Computed values

formula & symmetry & theory & result & experiment \\
\hline
gamma-indium(II) selenide & - & r2SCAN+rVV10 & conduction-band effective mass parallel to the ab plane 0.15 m_0; electron effective mass along c 0.095 m_0 & electron mass 0.124 m_e (layered, single crystal, in the basal plane, 4 K, oscillatory magnetoabsorption with nonparabolicity fit), electron mass 0.081 m_e (layered, along c, cyclotron resonance) \\
LiSrAgGeS$_{4}$ & I$\bar{4}$ & DFT (r2SCAN) & splitting of the top two valence bands 1.20 eV & - \\
InTa$_{5}$S$_{8}$ & C2/m & DFT (r2SCAN) & ⟨ε$_{2}$^inter⟩ (800–2500 nm) 14 & - \\
MnCu$_{4}$Zn$_{5}$ & P4/mmm & DFT (r2SCAN) & elastic modulus c$_{11}$ 149 GPa; elastic modulus c$_{12}$ 103 GPa; elastic modulus c$_{13}$ 118 GPa; elastic modulus c$_{33}$ 135 GPa; elastic modulus c$_{44}$ 96.7 GPa; elastic modulus c$_{66}$ 85.5 GPa & - \\
KRa$_{2}$IO$_{6}$ & Fm$\bar{3}$m & DFT (r2SCAN) & distance to the convex hull 0.0 meV atom⁻¹; energy of cohesion 4.10 eV atom⁻¹; density 7.09 g cm⁻³; E$_{form}$ (SOC) -1.883 eV atom⁻¹ & - \\
LiTlAl$_{2}$Br$_{8}$ & P$\bar{3}$ & r2SCAN+rVV10 & mean atoms-in-molecules (AIM) basin volume for Li 3.9 Å^3; mean atoms-in-molecules (AIM) basin volume for Tl 34.4 Å^3; mean atoms-in-molecules (AIM) basin volume for Al 5.3 Å^3; mean atoms-in-molecules (AIM) basin volume for Br 37.8 Å^3 & - \\
barium carbonate & C2/c & DFT (r2SCAN) & mean Bader charge on barium atoms 1.69 e; mean Bader charge on carbon atoms 2.33 e; mean Bader charge on oxygen atoms -1.34 e & - \\
K2CeSb2S6 & C2/m & r2SCAN+rVV10 & number of 3p electrons per potassium atom in filled states 6.0; normalized first moment of the occupied K 3p projected density of states about the VBM -13.65 eV; number of 5d electrons per cerium atom in filled states 2.1; number of 4f electrons per cerium atom in filled states 1.0; normalized first moment of the occupied Ce 4f projected density of states about the VBM -1.24 eV; number of 5s electrons per antimony atom in filled states 1.9 & - \\
BaRhInGe & P4/nmm & DFT (r2SCAN) & formation energy -0.65 eV atom⁻¹ & - \\
BaGaNbO$_{5}$ & C2/c & DFT (r2SCAN) & mean atoms-in-molecules (AIM) basin volume for Ba 23.4 Å^3; mean atoms-in-molecules (AIM) basin volume for Ga 9.2 Å^3; mean atoms-in-molecules (AIM) basin volume for Nb 8.9 Å^3; mean atoms-in-molecules (AIM) basin volume for O 14.9 Å^3 & - \\
ScPuBr$_{4}$ & P$\bar{1}$ & r2SCAN+rVV10 & m$_{e}$* 1.40 m_0 & - \\
Cr3Ni12In & P4/mmm & DFT (r2SCAN) & magnetic moment 0.36 Bohr magnetons per atom & - \\
Zr$_{2}$Rh$_{4}$Zn$_{3}$ & C2/m & DFT (r2SCAN) & Fermi-level DOS projected onto Zr 4d orbitals (per eV per Zr atom) 0.48; Fermi-level DOS projected onto Rh 4d orbitals (per eV per Rh atom) 0.41; Fermi-level DOS projected onto Zn 3d orbitals (per eV per Zn atom) 0.007 & - \\
Cu$_{3}$V$_{2}$F$_{12}$·12H$_{2}$O & P$\bar{1}$ & r2SCAN+U & Curie–Weiss θ -3.5 K & - \\
La2RuInC & P4/mmm & DFT (r2SCAN) & N(E$_{F}$) 0.49 per eV per atom & - \\
Ba$_{2}$YCrO$_{6}$ & Fm$\bar{3}$m & r2SCAN+U & nearest-neighbour bond length d(Cr–O) 1.88 Å; nearest-neighbour bond length d(Y–O) 2.23 Å; nearest-neighbour bond length d(Ba–O) 2.91 Å & - \\